Highest zone-center phonon (calculated without LO-TO splitting): theory against experiment

CrSiTe3 (R-3)
- calculated, rVV10: 483.5 cm⁻¹
- calculated, r²SCAN+rVV10: 515 cm⁻¹
- calculated, PET-OMat-S+D3(BJ) (machine-learned potential): 499.6 cm⁻¹
- calculated, r²SCAN+D3(BJ): 517.7 cm⁻¹
- measured: 518.4 cm⁻¹ (single crystal, high-resolution Raman)
- measured: 518 cm⁻¹ (at a low temperature, by Raman spectroscopy, on a single crystal)

HgCl (I4/mmm)
- calculated, SCAN: 282 cm⁻¹
- calculated, PBE0: 287 cm⁻¹
- calculated, GGA-PBEsol: 270 cm⁻¹
- calculated, HSE: 287 cm⁻¹
- calculated, LAK: 255 cm⁻¹
- calculated, revPBE+D3: 260 cm⁻¹
- calculated, GGA-PBE: 273 cm⁻¹
- calculated, r²SCAN: 270 cm⁻¹
- measured: 275 cm⁻¹ (Raman scattering)
- measured: 270 cm⁻¹ (A1g symmetric Hg-Cl stretch, Raman)

Rb2SiF6 (Fm-3m)
- calculated, r²SCAN+rVV10: 727 cm⁻¹
- calculated, r²SCAN: 726 cm⁻¹
- calculated, GGA-PBEsol: 717.5 cm⁻¹
- measured: 732 cm⁻¹ (powder, infrared absorption in Nujol mull)

rhombohedral SbI3
- calculated, r²SCAN+rVV10: 166 cm⁻¹
- calculated, PBE+D3(BJ): 165 cm⁻¹
- measured: 177 cm⁻¹ (powder, Au mode, dispersed in Nujol, infrared absorption)

orthorhombic SiS2
- calculated, HSE06+D3: 636.9 cm⁻¹
- calculated, PET-MAD-S 1.6+D3(BJ) (machine-learned potential): 625.8 cm⁻¹
- calculated, optPBE-vdW: 594.4 cm⁻¹
- calculated, rev-vdW-DF2: 600.1 cm⁻¹
- calculated, PET-OMAD-S+D3(BJ) (machine-learned potential): 614.9 cm⁻¹
- calculated, optB88-vdW: 595.4 cm⁻¹
- calculated, r²SCAN+D3(BJ): 625.8 cm⁻¹
- calculated, LDA: 621.7 cm⁻¹
- measured: 630 cm⁻¹ (bulk chain structure of edge-sharing tetrahedra, Raman)

ZrB12 (Fm-3m)
- calculated, CHGNet 0.3.0 (machine-learned potential): 921.9 cm⁻¹
- calculated, PBEsol+D3(BJ)-ATM: 1123 cm⁻¹
- calculated, GGA-PBEsol: 1101 cm⁻¹
- calculated, HSE: 1126 cm⁻¹
- calculated, HISS: 1158 cm⁻¹
- calculated, r²SCAN: 1097 cm⁻¹
- calculated, SevenNet-0 (machine-learned potential): 1089 cm⁻¹
- calculated, PET-OMat-S (machine-learned potential): 1109 cm⁻¹
- measured: 1090 cm⁻¹ (single crystal, polarised Raman scattering)

Cs2MnF6 (Fm-3m)
- calculated, r²SCAN+U: 614 cm⁻¹
- measured: 619 cm⁻¹ (powder, infrared absorption in Nujol mull)

Y3Al5O12 garnet
- calculated, PBE0: 871 cm⁻¹
- calculated, RPBE: 814 cm⁻¹
- calculated, GGA-PBEsol: 847 cm⁻¹
- calculated, PET-OMat, harmonic, on a structure that the potential relaxed and DFT didn't: 831 cm⁻¹
- calculated, PET-MAD, harmonic, on a structure that the potential relaxed and DFT didn't: 852 cm⁻¹
- calculated, vdW-DF3-opt2: 848 cm⁻¹
- calculated, LAK: 866 cm⁻¹
- calculated, r²SCAN: 867 cm⁻¹
- measured: 857 cm⁻¹ (garnet, powder, 300 K, Raman spectroscopy)